DFT results

trigonal Cu2GaAlO4 (P-3m1), at 8 GPa by HSEsol -> calculated bandgap energy 3.03 eV; vs experiment: CuAl0.5Ga0.5O2 (alloy, R-3m) at ambient pressure: band gap = 2.84 eV (optical absorption)
rhombohedral AuSiAs (R3m) by HSE06 -> calculated bandgap energy 1.33 eV
trigonal WTi2S5Te (P3m1), on the lattice of WMo2S5Te by rVV10+SOC -> calculated bandgap energy 0.00 eV
orthorhombic AgSbSe2 (Pnma), on the lattice of AgSbS2 by HSE06 -> calculated bandgap energy 1.28 eV; vs experiment: unstrained AgSbSe2 (Fm-3m): band gap = 0.58 eV (298 K)